| Formula | Space group | Case | Method | Volume per atom [Å3/atom] | measured |
|---|---|---|---|---|---|
| NaLaHf2O6 | P4/mmm | - | DFT-r2SCAN | 14 | - |
| C6H2F4 (tetrafluorobenzene) | P21/c | at 6 GPa | rVV10 | 9 | C6H2F4 (P21/c) at ambient pressure: volume = 11.81 Å³/atom (173 K, diffraction) |
| Hf2NbSe3Te3 | P3m1 | under biaxial strain of -2% in the (0001) plane | rev-vdW-DF2 | 25 | - |
| CoCuIn | I4mm | at 8 GPa | r2SCAN+rVV10 | 13 | - |